{"formula": "Br₂FrNa₂ORb", "sg": "I4mm", "xc": "PBEsol", "shear modulus (Hill average) [GPa]": 6.71, "Young's modulus (Hill average) [GPa]": 17.36, "elastic constant C11 [GPa]": 34.82, "elastic constant C12 [GPa]": 21.34, "elastic constant C13 [GPa]": 5.54, "elastic constant C33 [GPa]": 13.84}
{"formula": "NaRuF6", "sg": "R-3", "case": "-1% biaxial strain in the (0001) plane", "xc": "r²SCAN+rVV10", "computed band gap [eV]": 2.04}
{"formula": "Y-Pd-Al compound YPd₂Al", "sg": "P6₃/mmc", "xc": "LDA", "density of states within about 0.2 eV of the Fermi level [states/eV per atom]": 0.566}
{"formula": "CsAcSe2", "sg": "P63/mmc", "xc": "SevenNet-l3i5+D3(BJ) (machine-learned potential)", "volume [Å³/atom]": 36.8}
{"formula": "Lu-Au-In compound LuAu₂In₂", "sg": "I4/mmm", "xc": "PBEsol", "Drude plasma energy (mean over directions) [eV]": 6.030, "Drude plasma energy (in the basal plane) [eV]": 6.567, "Drude plasma energy (along c) [eV]": 4.780, "resistivity times mean free path, ρλ (mean over directions) [10⁻¹⁶ Ω m²]": 12.36, "resistivity times mean free path, ρλ (in the basal plane) [10⁻¹⁶ Ω m²]": 10.58, "resistivity times mean free path, ρλ (along c) [10⁻¹⁶ Ω m²]": 18.59}
{"formula": "ferroelectric orthorhombic HfO₂", "case": "+2.4% [100]/[010] shear strain", "xc": "r2SCAN", "remark": "without LO-TO splitting", "highest zone-center phonon [cm-1]": 744, "observed": "unstrained HfO2 (P21/c): highest zone-centre phonon 773 cm⁻¹ (Raman scattering)"}
{"formula": "Al₃As₆B₂In", "sg": "P3m1", "case": "constrained to the InAl₃B₂P₆ lattice", "xc": "r2SCAN", "computed band gap [eV]": 0.00}
{"formula": "potassium tin selenide (KSnSe₃)", "sg": "P1̄", "xc": "r²SCAN+D3(BJ)", "hole mass (harmonic mean over directions) [m_e]": 1.167}
{"formula": "Hf2SiAsTe2", "sg": "P-4m2", "xc": "r²SCAN+D3(BJ)", "volume [Å³/atom]": 22.7}
{"formula": "Au-Zn compound Au₂Zn", "sg": "Cmc2₁", "case": "constrained to the Au₂Al lattice", "xc": "WC", "computed band gap [eV]": 0.00}
{"formula": "KNaLi2Se2", "sg": "P4mm", "xc": "PBEsol", "remark": "doubtful", "hole mass (harmonic mean over directions) [m_e]": 0.676}
{"formula": "Pb₄SeSnTe₄", "sg": "C2/m", "xc": "PET-OMat-S (machine-learned potential)", "volume [Å³/atom]": 33.8}
{"formula": "lithium tantalum oxide (LiTa₃O₈)", "sg": "Cm", "xc": "optB86b-vdW", "electron effective mass [m_e]": 2.22}
{"formula": "α-N", "sg": "Pa-3", "case": "at 2 GPa", "xc": "HSE06+D3", "remark": "without LO-TO splitting", "highest zone-center phonon [cm-1]": 2568, "observed": "N2 (Pa-3) at ambient pressure: highest zone-centre phonon 2328 cm⁻¹ (Raman)"}
{"formula": "GaO₃Sb", "sg": "Pcca", "xc": "MACE-MPA-0+D3(BJ) (machine-learned potential)", "lowest optical phonon at the zone centre (negative if imaginary) [cm⁻¹]": -83.72}
{"formula": "ordered Zr₀.₂₅Ti₀.₇₅Ag", "sg": "P4mm", "xc": "HSE06", "remark": "doubtful: it includes the strain energy of another functional's geometry", "formation energy [eV/atom]": -0.02}
{"formula": "hafnium zinc aluminum carbide (Hf₄ZnAlC₂)", "sg": "P6̄m2", "xc": "r2SCAN", "formation energy [eV/atom]": -0.71}
{"formula": "Ca-Li-Pd compound Ca₈LiPd₃", "sg": "P422", "xc": "MACE-MPA-0 (machine-learned potential)", "formation energy [eV/atom]": -0.41}
{"formula": "HfTiSe2Te2", "sg": "P2/m", "case": "+1% uniaxial strain along [010]", "xc": "LDA (VWN)", "density of states within about 0.2 eV of the Fermi level [states/eV per atom]": 0.332}
{"formula": "AsGa₃InPSb₂", "sg": "Pmm2", "case": "-3% uniaxial deformation along [001], cell otherwise fixed", "xc": "SevenNet-l3i5 (machine-learned potential)", "lowest optical phonon at the zone centre (negative if imaginary) [cm⁻¹]": 56.87}
{"formula": "C3BrN", "sg": "P21/m", "xc": "r²SCAN+D3(BJ)", "remark": "doubtful: it relaxed to a cell whose proportions differ from the given one's by over 8%", "hole mass (harmonic mean over directions) [m_e]": 1.441}
{"formula": "Ta2WNi", "sg": "P4/mmm", "xc": "PBEsol", "bulk modulus [GPa]": 238}
{"formula": "Ti2WIn", "sg": "P4/mmm", "case": "+1% uniaxial strain along [110]", "xc": "r2SCAN", "density of states within about 0.2 eV of the Fermi level [states/eV per atom]": 0.586, "mean Fermi velocity [10⁵ m/s]": 3.601, "energy relative to the unstrained cell [meV/atom]": 1.103, "uniaxial stress, positive in tension [GPa]": 2.052}
{"formula": "NiAu2Sn2", "sg": "P-6m2", "xc": "PET-OMat-S (machine-learned potential)", "volume [Å³/atom]": 19.7}